- alpha-AsMn: MS2 magnetization M 1.62 Bohr magnetons per atom [expt.: saturation moment per atom = 1.7 μB (hexagonal NiAs-type, single crystal, 0 K, magnetization)]
- TaFe2 (P63/mmc): rVV10 magnetization M 0.15 Bohr magnetons per atom
- Fe2(SeO3)3 (P63/m): B3LYP (remark: in its own antiferromagnetic order) magnetization M 0.00 Bohr magnetons per atom
- EuVO4 (I41/amd): vdW-DF2 magnetization M 1.00 Bohr magnetons per atom
- NaFeO2 (Pna21): vdW-DF-cx (remark: in its own antiferromagnetic order) magnetization M 0.00 Bohr magnetons per atom [expt.: NaFeO2 (R-3m): saturation moment per atom = 1.25 μB (in a saturating field, pulsed-field magnetization to 25 T)]
- ClOV (#59): BLYP (remark: it relaxed far from the starting structure) magnetization M 0.67 Bohr magnetons per atom
- CsGdTe3Zn (#63): vdW-DF-cx (remark: in its own antiferromagnetic order) magnetization M 0.00 Bohr magnetons per atom
- lacunar spinel GaNb4S8: r²SCAN magnetization M 0.00 Bohr magnetons per atom
- Sc2Al (P63/mmc): PBE+D3 magnetization M 0.00 Bohr magnetons per atom
- MnSiO3 (P21/c): HSE06+D3 (remark: D3 may have made this false; in its own antiferromagnetic order) magnetization M 0.00 Bohr magnetons per atom
- NiPS3 (#12): B3LYP (remark: it relaxed far from the starting structure; in its own antiferromagnetic order) magnetization M 0.00 Bohr magnetons per atom
- Cr2O4Si (#70): r2SCAN+rVV10 (remark: in its own antiferromagnetic order) magnetization M 0.00 Bohr magnetons per atom
- NbSe3 (#11): OFR2 magnetization M 0.00 Bohr magnetons per atom
- BiMn2O5 (#55): r2SCANh (remark: in its own antiferromagnetic order) magnetization M 0.00 Bohr magnetons per atom
- Heusler AlNi2Zr: PBE0 magnetization M 0.00 Bohr magnetons per atom
- C15 Zn2Zr (#227): r2SCAN0 magnetization M 0.38 Bohr magnetons per atom [expt.: saturation moment per atom = 0.05667 μB (quoted from earlier work)]